{"formula": "Sr6RhGa2", "sg": "P-62m", "xc": "PET-OMAD-S (machine-learned potential)", "volume [Å³ per atom]": 32.7}
{"formula": "Hf6Te7Se5", "sg": "#6", "xc": "DFT-LDA", "density of states within about 0.4 eV of the Fermi level [states/eV per atom]": 0.219}
{"formula": "RhNiSi4", "sg": "#166", "case": "(11-20) slab, 7.8 Å thick", "xc": "DFT (PBEsol)", "density of states within about 0.2 eV of the Fermi level [states/eV per atom]": 0.390}
{"formula": "Y6Ge2As3Se", "sg": "P-1", "case": "neutral B interstitial, 36-atom cell, from the pure elements", "xc": "r2SCAN+SOC", "remark": "doubtful: it includes the strain energy of another functional's geometry", "defect formation energy [eV]": 0.36}
{"formula": "Y3Zr2N4", "sg": "#164", "case": "substitutional Sn impurity at the Zr site, 1 of 8 replaced", "xc": "HSE06 hybrid DFT", "density of states within about 0.4 eV of the Fermi level [states/eV per atom]": 0.294}
{"formula": "rock-salt thorium nitride", "xc": "DFT (PBEsol)", "density of states within about 0.2 eV of the Fermi level [states/eV per atom]": 0.476, "mean Fermi velocity [10⁵ m/s]": 7.209}
{"formula": "TaPt2Pd", "sg": "#59", "case": "(001) slab, 14.5 Å thick", "xc": "HISS", "remark": "doubtful: it includes the strain energy of another functional's geometry", "surface energy [J/m²]": 2.07}
{"formula": "ordered Hg0.5Zn0.5Se", "sg": "#8", "case": "(010) slab, 8.3 Å thick", "xc": "PET-MAD-S 1.6 (machine-learned potential)", "surface energy [J/m²]": 0.29}
{"formula": "Sc2Pd4ZnIn", "sg": "#166", "case": "substitutional Ag impurity at the In site, 1 of 4 replaced", "xc": "DFT (PBEsol)", "density of states within about 0.4 eV of the Fermi level [states/eV per atom]": 0.557}
{"formula": "TaCu3Zn2", "sg": "P4/mmm", "case": "neutral Zn vacancy, 24-atom cell", "xc": "HISS", "density of states within about 0.4 eV of the Fermi level [states/eV per atom]": 0.355}
{"formula": "FrNbF6", "sg": "#148", "xc": "HSEsol", "calculated smallest direct gap [eV]": 7.588}
{"formula": "SrAu2AgZn2", "sg": "#164", "case": "(10-10) slab, 7.7 Å thick", "xc": "MS-B86bl", "remark": "doubtful: it includes the strain energy of another functional's geometry", "surface energy [J/m²]": 0.96}
{"formula": "Fe2Al3Si", "sg": "#227", "case": "substitutional Ge impurity at the Si site, 1 of 4 replaced", "xc": "PET-OMat-S (machine-learned potential)", "substitution energy [eV]": 0.99}
{"formula": "Nb6Mo5Ru", "sg": "#71", "case": "(001) slab, 6.8 Å thick", "xc": "HISS", "remark": "doubtful: it includes the strain energy of another functional's geometry", "surface energy [J/m²]": 3.35}
{"formula": "ordered CdSe0.8Te0.2", "sg": "#82", "case": "neutral Cd monovacancy (next to 4 Se), 30 atoms per supercell", "xc": "DFT (PBEsol)", "calculated widest gap near the Fermi level [eV]": 0.695, "calculated gap between filled and empty levels [eV]": 0.000, "measured": "CdSe0.8Te0.2 (alloy, P63mc): band gap = 1.56 eV (film, optical absorption)"}
{"formula": "AgHg3BiO6", "sg": "R-3c", "xc": "BLYP", "remark": "doubtful: it includes the strain energy of another functional's geometry", "energy of formation [eV per atom]": -0.32}